Computed values

When Fe₂Ga₃Mn (Cmmm, no. 65) is calculated with DFT-PBEsol, the density of states N(E) averaged over approximately EF ± 0.2 eV is 0.873 states/eV per atom, the spin polarization near the Fermi level is -5.63 %, the VRH shear modulus G is 62.12 GPa, the VRH Young's modulus is 157.4 GPa, the maximum spin magnetic moment on a single atom is 2.243 μB and the Poisson's ratio (Voigt–Reuss–Hill average) is 0.267.
When CuIn₃La (I4mm, no. 107) is calculated with hybrid DFT (HSE06), the density of states N(E) averaged over approximately EF ± 0.2 eV is 0.272 states/eV per atom.
When P₂PdW (P6₃/mmc, no. 194) (lattice fixed to that of NiWP₂) is calculated with DFT (r2SCAN), the density of states N(E) averaged over approximately EF ± 0.2 eV is 0.217 states/eV per atom.
When TaSi (I41/amd) (on the lattice of TaAl) is calculated with WC, the density of states N(E) averaged over approximately EF ± 0.2 eV is 0.776 states/eV per atom and the Fermi-surface average of vF is 4.271 10⁵ m/s.
We ran hybrid DFT (HSE06) on Mg2Pt6C (Fm-3m) (on the lattice of Mg2Rh6C) and found that its density of states N(E) averaged over approximately EF ± 0.2 eV is 0.071 states/eV per atom.
When Co2FeSi (Fm-3m) (+2.25% biaxial strain in the (001) plane) is calculated with r2SCAN+SOC, the density of states N(E) averaged over approximately EF ± 0.2 eV is 0.191 states/eV per atom, the maximum spin magnetic moment on a single atom is 3.106 μB and the maximum absolute m_orb over all atomic sites is 0.039 μB. As measured, unstrained Co2FeSi (L2_1 full Heusler, Fm-3m) has an ordered moment of 2.6 μB (for Fe, 300 K, XMCD at L2).
We ran optB88-vdW on CaGaPt₂Sr (Imm2, no. 44) and found that its density of states N(E) averaged over approximately EF ± 0.2 eV is 0.400 states/eV per atom.
We ran DFT (LDA) on BaCa₂LiSr (P4/mmm, no. 123) and found that its density of states N(E) averaged over approximately EF ± 0.2 eV is 1.489 states/eV per atom.
When HfV5 (Cmmm) (on the lattice of NbV5) is calculated with BLYP, the density of states N(E) averaged over approximately EF ± 0.2 eV is 1.669 states/eV per atom.
When HfSe₆TaTi (P3m1, no. 156) is calculated with DFT (r2SCAN), the density of states N(E) averaged over approximately EF ± 0.2 eV is 0.345 states/eV per atom.
When GeSi₆Sn (P3m1, no. 156) is calculated with DFT (LDA), the density of states N(E) averaged over approximately EF ± 0.2 eV is 0.073 states/eV per atom.
When GeHfZr (P4/nmm, no. 129) is calculated with DFT (r2SCAN), the density of states N(E) averaged over approximately EF ± 0.2 eV is 0.591 states/eV per atom, the directionally averaged bare plasma frequency is 3.987 eV, the bare in-plane plasma frequency ωp,ab is 4.312 eV, the ωp ∥ c is 3.242 eV, the directionally averaged resistivity–mean free path product is 15.21 10⁻¹⁶ Ω m² and the ρλ figure of merit for basal-plane transport is 13.26 10⁻¹⁶ Ω m².
When C₅Mo₂Si₂Ti (R3m, no. 160) (biaxially strained by -1% in the (0001) plane) is calculated with DFT (r2SCAN), the density of states N(E) averaged over approximately EF ± 0.2 eV is 0.415 states/eV per atom, the elastic strain energy is 3.024 meV atom⁻¹ and the average in-plane stress (tensile positive) is -4.024 GPa.
When CdInSb (P6₃mc, no. 186) is calculated with hybrid DFT (HSE06) (remark: doubtful), the density of states N(E) averaged over approximately EF ± 0.2 eV is 0.384 states/eV per atom.
We ran DFT-PBEsol on Ti3Pt (Pm-3n) (+1.5% shear strain between [001] and [110]) and found that its density of states N(E) averaged over approximately EF ± 0.2 eV is 1.215 states/eV per atom, its elastic strain energy is 0.555 meV atom⁻¹ and its shear stress σs is 0.828 GPa.
When S₂Sc₃ (R-3m, no. 166) (uniaxial [0001] strain of +1.2%) is calculated with DFT (LDA), the density of states N(E) averaged over approximately EF ± 0.2 eV is 0.959 states/eV per atom, the elastic strain energy is 0.925 meV atom⁻¹ and the longitudinal stress in uniaxial tension (+) or compression (−) is 1.431 GPa.